- Au1 K1 S1 (space group Cmcm), under uniaxial strain of -2.4% in the [001] direction: GGA-PBEsol unit-cell parameter a 6.275 Å, lattice constant c 6.401 Å, mass per unit volume 5.593 g/cm^3, average nearest-neighbor distance 2.604 Å, minimum first-shell coordination distance d_min of K 3.201 Å [measured: Au1 K1 S1 (Cmcm): a = 6.304, b = 7.85, c = 6.52 Å (diffraction, on the paper's own axes)]
- Ag1 Bi1 O2 (space group P4mm): SevenNet-l3i5+D3(BJ) (machine-learned potential) softest optical mode frequency at q = 0 (negative if unstable) 89.66 1/cm
- LaYO3 (space group P3m1): GW (G₀W₀@PBE) theoretical minimum direct energy gap 6.111 eV
- Ge1 Ni1 Pd1 Si1 (space group P4mm): GGA-PBE volume per atom 14.1 Å^3/atom